Calculated properties

Ga3AlP4 in Pmm2, -2% uniaxial strain along [001] by PET-OMat-S (machine-learned potential) => E$_{strain}$ 2.311 meV atom⁻¹, uniaxial tensile stress (negative in compression) -1.716 GPa
PbLaScO$_{4}$ in I4mm, No. 107 by GW (G₀W₀@PBE) => calculated VBM–CBM gap 3.0 eV
α-SnS in Pnma, +1.2% biaxial strain in the (100) plane by DFT (LDA) => average volume per atom 23 A^3/atom [experimental value: unstrained SnS (Pnma): volume 24.31 Å³/atom (diffraction)]
MgCoO$_{2}$ in Pmn2$_{1}$, No. 31 by DFT-r2SCAN (remark: not the ground state; doubtful: it includes the strain energy of another functional's geometry) => formation enthalpy -2.0 eV/atom
AgAu$_{2}$Sn in Pmm2, No. 25, +2.4% uniaxial strain along [010] by DFT-r2SCAN => electronic density of states near the Fermi level (within about 0.2 eV) 0.278 states/eV per atom
antifluorite Li$_{2}$S by DFT-PBEsol => average volume per atom 15 A^3/atom [experimental value: volume 15.62 Å³/atom (diffraction)]
Co2NiAl in I4/mmm, +2.25% shear strain between [100] and [001] by DFT-PBEsol => electronic density of states near the Fermi level (within about 0.2 eV) 1.163 states/eV per atom, ⟨v$_{F}$⟩ 2.278 10⁵ m/s, spin polarisation in the vicinity of the Fermi level -63.86 %, largest on-site spin moment 1.175 μB, E$_{strain}$ 2.385 meV atom⁻¹, shear stress component 3.092 GPa
HfTaSe2Te2, sheet by DFT-PBE => electronic density of states near the Fermi level (within about 0.2 eV) 0.464 states/eV per atom
LuYN2 in P4/mmm by DFT-PBEsol => density 8.882 g/cm^3, mean nearest-neighbor separation 2.389 angstrom, unit-cell parameter a 3.379 angstrom, c 4.779 angstrom, average nearest-neighbor distance at the 6-coordinate Lu site 2.389 angstrom
L12 TiPt3 in Pm-3m by optB88-vdW (remark: without LO-TO splitting) => maximum zone-center phonon frequency (no LO-TO splitting) 170 cm^-1
Ga$_{2}$PAs in P3m1, No. 156 by PBE+D3 => calculated direct gap E$_{g}$,dir 0.657 eV [experimental value: GaP0.5As0.5 (alloy, F-43m): smallest direct gap 2.04 eV (polycrystal, 1e+17 carriers per cm³, 300 K, electroreflectance)]
tetragonal BaFe$_{2}$As$_{2}$ in I4/mmm, No. 139 by SevenNet-l3i5 (machine-learned potential) => formation enthalpy -0.6 eV/atom
TiTa in R$\bar{3}$m, No. 166 by PET-MAD-S 1.6 (machine-learned potential) => ΔE (vs. P3m1 phase) -21.49 meV atom⁻¹
TiCrN2 in P2/m by MACE-MPA-0 (machine-learned potential) => formation enthalpy -1.1 eV/atom
tetragonal SrZrO$_{3}$ in I4/mcm, No. 140 by LAK => calculated VBM–CBM gap 4.4 eV
Cs$_{4}$HFCl$_{2}$ in Cmmm, No. 65 by DFT-PBE => density 3.740 g/cm^3, mean nearest-neighbor separation 3.139 angstrom, unit-cell parameter a 11.31 angstrom, unit-cell parameter b 12.02 angstrom, c 4.068 angstrom, average nearest-neighbor distance at the 14-coordinate Cl site 3.832 angstrom
L10 AuCu in P4/mmm, +1% biaxial strain in the (001) plane by DFT-PBEsol (remark: without LO-TO splitting) => maximum zone-center phonon frequency (no LO-TO splitting) 202 cm^-1
TaCu in P6$_{3}$/mmc, No. 194 by vdW-DF2 => calculated VBM–CBM gap 0.0 eV
Sn$_{3}$SiGe$_{4}$ in P$\bar{4}$3m, No. 215 by GFN1-xTB (tight binding) => average volume per atom 27 A^3/atom
LiAlS$_{2}$ in P3m1, No. 156 by DFT-PBE => conduction-band effective mass 0.27 mₑ
cubic CaZrO$_{3}$ in Pm$\bar{3}$m, No. 221, at 3 GPa by DFT-r2SCAN => unit-cell parameter a 4.088 angstrom, density 4.357 g/cm^3, mean nearest-neighbor separation 2.214 angstrom, d$_{min}$(Zr–first shell) 2.044 angstrom, maximum first-shell bond length around zirconium 2.044 angstrom, (V − V$_{0}$)/V$_{0}$ -1.702 % [experimental value: CaZrO3 (Pm-3m) at ambient pressure: a = 4.02 Å (diffraction); CaZrO3 (perovskite type, Pnma) at ambient pressure: density 4.621 g/cm³ (X-ray cell volume)]
half-Heusler YNiBi in F-43m, +3% biaxial strain in the (001) plane by PET-OMAD-S (machine-learned potential) => average volume per atom 23 A^3/atom
DyFePd$_{4}$ in P$\bar{6}$m2, No. 187, on the lattice of DyFeNi4 by DFT-PBEsol => mean nearest-neighbor separation 2.453 angstrom, average Pd-site bond length (first coordination sphere) 2.408 angstrom
NiFe in R$\bar{3}$m, No. 166 by DFT-PBEsol => formation enthalpy 0.0 eV/atom
W$_{3}$MoS$_{8}$ in Pmm2, No. 25 by GW (G₀W₀@PBE) => calculated VBM–CBM gap 1.2 eV [experimental value: Mo0.25W0.75S2 (alloy, P63/mmc): band gap 2.27 eV (1 layer, 300 K, scanning tunnelling spectroscopy)]
InGaAlP$_{3}$ in Imm2, No. 44 by PET-OMat-S (machine-learned potential) => modulus of rigidity (Hill average) 40.70 GPa, VRH-averaged elastic modulus E 102.7 GPa, Poisson's ratio from the Hill-averaged bulk and shear moduli 0.262, Vickers hardness H$_{V}$ from an empirical formula 6.146 GPa, v$_{L}$ (polycrystal) 5.813 km/s, transverse sound velocity v$_{t}$ of the polycrystalline aggregate 3.303 km/s
chalcopyrite BeSiN$_{2}$, +0.8% uniaxial strain along [001] by DFT-PBEsol (remark: without LO-TO splitting) => maximum zone-center phonon frequency (no LO-TO splitting) 881 cm^-1
ZrGe$_{2}$S$_{2}$O$_{4}$ in P1, No. 1 by DFT-PBE => calculated direct gap E$_{g}$,dir 2.553 eV
Ba$_{2}$ZrTiO$_{6}$ in Pmm2, No. 25, -0.75% biaxial strain in the (001) plane by DFT-PBE (remark: doubtful) => orientationally averaged effective hole mass (harmonic average) 1.323 mₑ
GaAlN$_{2}$ in P3m1, No. 156, -1% biaxial strain in the (0001) plane by DFT-PBEsol => E$_{strain}$ 3.297 meV atom⁻¹, mean biaxial stress (tension positive) -4.611 GPa
HfTi$_{3}$O$_{8}$ in Pmmm, No. 47, -0.8% uniaxial strain along [010] by GFN1-xTB (tight binding) => E$_{strain}$ 0.533 meV atom⁻¹, uniaxial tensile stress (negative in compression) -2.168 GPa
L11 CuPt in R-3m by DFT (LDA) (remark: doubtful) => electronic density of states near the Fermi level (within about 0.2 eV) 0.414 states/eV per atom